orthorhombic In2Mg3Sc3 in Pmmm was studied in r²SCAN, where its formation energy per atom equals -0.31 eV per atom.
Within r²SCAN, cubic SnCuPdY in F-43m is found to have a formation energy per atom of -0.64 eV per atom.
Na4PuO4 in C2/m was studied in r²SCAN, where its formation energy per atom equals -2.18 eV per atom.
orthorhombic IrRu3 in Pmm2 was studied in r²SCAN, where its formation energy per atom equals -0.05 eV per atom.
orthorhombic CuCaSrGe3 in Fmmm was studied in r²SCAN, where its formation energy per atom equals -0.59 eV per atom.
Within r²SCAN, orthorhombic Ga2Ba5 in Ibam is found to have a formation energy per atom of -0.26 eV per atom.
Within r2SCAN+rVV10, rhombohedral TiCrMn2Te6 in R3 is found to have a formation energy per atom of -0.54 eV per atom.
Within r²SCAN, rhombohedral Cr6Ta7 in R-3m is found to have a formation energy per atom of 0.08 eV per atom.
Cs2Bi2Ga2O7 in P-3m1 was studied in r²SCAN, where its formation energy per atom equals -1.74 eV per atom.
Within r²SCAN, MgSn(PO4)2 in C2/m is found to have a formation energy per atom of -2.42 eV per atom.
Within r²SCAN, rhombohedral Ru2CsO8 in R-3m is found to have a formation energy per atom of -0.98 eV per atom.
Within r²SCAN, KLi2SiF8 in P-1 is found to have a formation energy per atom of -3.03 eV per atom.
Within r2SCAN+U, Na2NiAlF7 in Imma is found to have a formation energy per atom of -3.17 eV per atom.
rhombohedral Cu2NiCa in R3m was studied in r²SCAN, where its formation energy per atom equals -0.06 eV per atom.
Within r2SCAN+U, rhombohedral K2NiC2O6 in R-3m is found to have a formation energy per atom of -1.75 eV per atom.
rhombohedral Zn2Au4ScY in R-3m was studied in r²SCAN, where its formation energy per atom equals -0.65 eV per atom.
Within r2SCAN+rVV10, cubic La3PbI3 in I4_132 is found to have a formation energy per atom of -1.37 eV per atom.
monoclinic Y2LaCaSe4 in P2/m was studied in r2SCAN+rVV10, where its formation energy per atom equals -2.16 eV per atom.
Within r2SCAN+U+rVV10, K2CoI3Br in P21/m is found to have a formation energy per atom of -1.17 eV per atom.
rhombohedral Fe7La3B2 in R-3m was studied in r²SCAN, where its formation energy per atom equals 0.04 eV per atom.
Ca2Ag5Ga5 in Pmmm was studied in r²SCAN, where its formation energy per atom equals -0.26 eV per atom.
orthorhombic NpNa2CsO5 in Immm was studied in r²SCAN, where its formation energy per atom equals -2.38 eV per atom.
Within r²SCAN, Rb3EuV2O8 in P-3m1 is found to have a formation energy per atom of -2.66 eV per atom.
Cs2CrP3O10 in P21/c was studied in r2SCAN+U, where its formation energy per atom equals -2.55 eV per atom.
Within r2SCAN+rVV10, orthorhombic PuAuFrSe3 in Cmcm is found to have a formation energy per atom of -1.27 eV per atom.
Within r²SCAN, tetragonal Sc4Ca2P3O2 in I4/mmm is found to have a formation energy per atom of -2.10 eV per atom.
ScMgZr2C in P4/mmm was studied in r²SCAN, where its formation energy per atom equals -0.40 eV per atom.
Within r²SCAN, monoclinic Sn2Na in C2/m is found to have a formation energy per atom of -0.19 eV per atom. Experiment gives it a formation enthalpy of -62.75 kJ/mol (298 K, acid solution calorimetry).
Within r2SCAN+rVV10, orthorhombic ZrCuCsTe2S in Cmcm is found to have a formation energy per atom of -1.13 eV per atom.
hexagonal Bi2FeHf6 in P-62m was studied in r²SCAN, where its formation energy per atom equals -0.20 eV per atom.
Within r²SCAN, Ta6Cr5Mn in Immm is found to have a formation energy per atom of 0.05 eV per atom.
orthorhombic Al2Mg5 in Ibam was studied in r²SCAN, where its formation energy per atom equals 0.02 eV per atom.